Calculated properties

At the MACE-MPA-0+D3(BJ) (machine-learned potential) level, a sheet of HfS₂Se₂Sn [#10] (1 layer thick) shows a formation energy of -0.85 eV/atom.
According to GGA-PBE, Ga₈PtZn(010) [#21] (17.3 Å thin film) has a density of states within about 0.2 eV of the Fermi level of 0.359 states/eV per atom.
According to LDA, the (100) surface of YTeF [P4/nmm] (12.2 Å film) (remark: doubtful: it includes the strain energy of another functional's geometry) has a surface energy of 0.99 J/m2.
According to rev-vdW-DF2, W on the Mo site (next to 6 Se) in MoSeTe [#187] (1/8 substitution) has a substitution energy of 0.39 eV.
At the r²SCAN level, AuH₂O₄Y [#6] (remark: doubtful: it includes the strain energy of another functional's geometry) shows an energy of mixing from YHO2 and AuHO2 in the Pmn21 structure of 77.90 meV/atom.
At the GGA-PBEsol level, nickel sesquioxide [#167] shows a magnetic moment of 0.00 μB/atom.
According to LAK, a neutral Si vacancy (9-fold site) in NbReSi [P31m] (27-atom cell) has a density of states within about 0.4 eV of the Fermi level of 0.395 states/eV per atom.
According to GGA-PBE, AgLi₂Sn(110) [#216] (7.0 Å thin film) has a density of states within about 0.2 eV of the Fermi level of 0.443 states/eV per atom.
Experiment gives Cr2GaC (P63/mmc) a = 2.88, c = 12.61 Å. According to r²SCAN, chromium gallium carbide MAX phase has a lattice constant a of 2.854 Å and a lattice constant c of 12.40 Å.
According to HSE06@PBE, aluminum tantalate(100) [#12] (17.4 Å thin film) has an electron affinity of 3.10 eV.
At the r²SCAN level, the (100) surface of AlSnN2Br [I-4m2] (7.4 Å film) (remark: doubtful: it includes the strain energy of another functional's geometry) shows a surface energy of 0.74 J/m2.
At the GGA-PBE level, MgZnSnO4 [Imma] shows a volume of 11.8 Å³/atom.
At the PBE0@PBE level, AlNO₄(100) [#82] (9.2 Å thin film) shows a computed band gap of 5.58 eV.
According to LDA, monoclinic GaInO₃(100) (19.0 Å thin film) has an electron affinity of 5.32 eV.
According to PET-OMAD-S (machine-learned potential), Al₂GaIn₃N₆ [#157] has a longitudinal speed of sound in a polycrystal of 6.514 km/s, a transverse speed of sound in a polycrystal of 3.435 km/s and an elastic Debye temperature of 485.1 K.
At the LDA level, a sheet of O₂PbSn [#129] (1 layer thick) (remark: doubtful) shows an ionization potential of 4.59 eV.
At the MS2 level, the (100) surface of KLiZnS2 [I-4m2] (7.8 Å film) shows an ionization potential of 5.58 eV.
At the PW91 level, a neutral Ca vacancy defect (6-fold site) in As₄Ca₄GaLi [#8] (30-atom host supercell) shows a computed widest gap near the Fermi level of 0.234 eV and a computed gap between filled and empty levels of 0.000 eV.
At the GGA-PBE level, AsCuMn(100) [#129] (3.5 Å thin film) (remark: not the ground state) shows a density of states within about 0.2 eV of the Fermi level of 0.683 states/eV per atom, a spin polarisation near the Fermi level of -11.62 % and a largest spin moment on one atom of 3.028 μB.
According to GGA-PBEsol, mercury sulfide(101̄0) [#186] (10.8 Å thin film) has a mean distance to the nearest neighbour of 2.441 Å, a distance between the film's outermost nuclei of 10.65 Å and a shortest distance between two atoms of 2.330 Å.
According to GGA-PBE, a neutral Ti vacancy defect (next to 10 Al and 2 Ti) in Al₅Ti₃ [#47] (32-atom host supercell) has a density of states within about 0.4 eV of the Fermi level of 0.623 states/eV per atom.
According to GGA-PBEsol, the (010) surface of Fe3Co [Cmmm] (5.9 Å film) has a mean distance to the nearest neighbour of 2.394 Å, a distance between the film's outermost nuclei of 3.998 Å and a shortest distance between two atoms of 2.347 Å.
As measured, ScB2 (P6/mmm) has a formation enthalpy of -307 kJ/mol (298 K, solute-solvent drop calorimetry). At the GGA-PBE level, AlB2-type scandium diboride [#191] (remark: doubtful: it includes the strain energy of another functional's geometry) shows a formation energy of -0.85 eV/atom.
At the GGA-PBE level, ordered Cd₀.₅Hg₀.₅S(112̄0) [#156] (8.4 Å thin film) shows an electron affinity of 4.60 eV.